DFT results

Formula; Symmetry; System; Theory; Volume per atom [A^3/atom]; observed
tetragonal BaMgO2; #129; -; rigid-ion Morse (force field); 15.2; -
rhombohedral ZnBi2SnO6; #146; -; r2SCAN+D3(BJ)-ATM; 13.3; -
Al2PAs; P-4m2; -; AM05; 21.6; -
rhombohedral ordered Cd0.2Zn0.8O; #160; -; r2SCAN meta-GGA; 12.6; -
tetragonal PbGe3; #122; -; DFT-LDA; 26.5; -
trigonal NiSe2; #164; -2.4% (0001) biaxial strain; HSE06+D3(BJ); 16.4; unstrained NiSe2 (Pa-3): volume 17.67 Å³/atom (diffraction)
tetragonal Hf8Ir2AgAu; #139; -; PET-MAD-S 1.6 (machine-learned potential); 19.6; -
SnB2TiO6; R-3; -; r2SCAN meta-GGA; 11.1; -